{"formula": "hafnium orthosilicate (HfSiO4)", "sg": "P-6m2, hexagonal", "case": "(10-10) in-plane biaxial strain of +2%", "xc": "PBEsol", "remark": "without LO-TO splitting", "top optical phonon [cm⁻¹]": 1131, "experimental value": "unstrained HfSiO4 (I41/amd): highest zone-centre phonon = 1022 cm⁻¹ (powder, Raman spectroscopy)"}
{"formula": "ScZnInO4", "sg": "R3m", "case": "-0.8% uniaxial strain along [11-20]", "xc": "PBEsol", "remark": "without LO-TO splitting", "top optical phonon [cm⁻¹]": 629}
{"formula": "SnMoS4", "sg": "P-6m2, hexagonal", "case": "(0001) in-plane biaxial strain of +1.5%", "xc": "PBE+D3(BJ)", "remark": "without LO-TO splitting", "top optical phonon [cm⁻¹]": 411}
{"formula": "Bi2InGaO6", "sg": "P-6m2, hexagonal", "xc": "PBEsol", "remark": "without LO-TO splitting", "top optical phonon [cm⁻¹]": 663}
{"formula": "molybdenum mononitride (MoN)", "sg": "P6_3/mmc, hexagonal", "case": "-2.4% (0001) biaxial strain, out-of-plane dimension fixed", "xc": "PBEsol", "remark": "without LO-TO splitting", "top optical phonon [cm⁻¹]": 671}
{"formula": "SnSiGe2", "sg": "I-42d, tetragonal", "case": "+1% strain applied along the [001] axis", "xc": "GFN1-xTB (tight binding)", "remark": "without LO-TO splitting", "top optical phonon [cm⁻¹]": 354}
{"formula": "WSSe", "case": "2D sheet, -2% in-plane biaxial strain", "xc": "SevenNet-0 (machine-learned potential)", "remark": "without LO-TO splitting", "top optical phonon [cm⁻¹]": 394}
{"formula": "D022 titanium trialuminide", "xc": "LDA", "remark": "without LO-TO splitting", "top optical phonon [cm⁻¹]": 357}
{"formula": "Cd5S2SeTe2", "sg": "R3m", "case": "-0.75% uniaxial strain along [0001]", "xc": "PET-MAD-S 1.6 (machine-learned potential)", "remark": "without LO-TO splitting", "top optical phonon [cm⁻¹]": 281}
{"formula": "TaW3", "sg": "Pm-3n, cubic", "xc": "EAM (force field)", "remark": "without LO-TO splitting", "top optical phonon [cm⁻¹]": 280}
{"formula": "silicon dioxide (SiO2)", "sg": "Ama2, orthorhombic", "xc": "PBEsol", "remark": "without LO-TO splitting", "top optical phonon [cm⁻¹]": 1193, "experimental value": "SiO2 (P42/mnm): highest zone-centre phonon = 966.2 cm⁻¹ (Raman)"}
{"formula": "LaSi", "sg": "Cmcm", "xc": "PBEsol", "remark": "without LO-TO splitting", "top optical phonon [cm⁻¹]": 332}
{"formula": "WMoO6", "sg": "P4mm, tetragonal", "case": "+1.6% [100] uniaxial strain, lateral dimensions fixed", "xc": "PBE", "remark": "without LO-TO splitting", "top optical phonon [cm⁻¹]": 958}
{"formula": "In2PAs", "sg": "P-4m2, tetragonal", "case": "(001) in-plane biaxial strain of -3%", "xc": "GFN1-xTB (tight binding)", "remark": "without LO-TO splitting", "top optical phonon [cm⁻¹]": 340}
{"formula": "platinum(IV) oxide (PtO2)", "case": "2D sheet", "xc": "rSCAN", "remark": "without LO-TO splitting", "top optical phonon [cm⁻¹]": 589}
{"formula": "WMoS2Se2", "case": "2D sheet, +2.25% in-plane biaxial strain", "xc": "PBEsol", "remark": "without LO-TO splitting", "top optical phonon [cm⁻¹]": 401}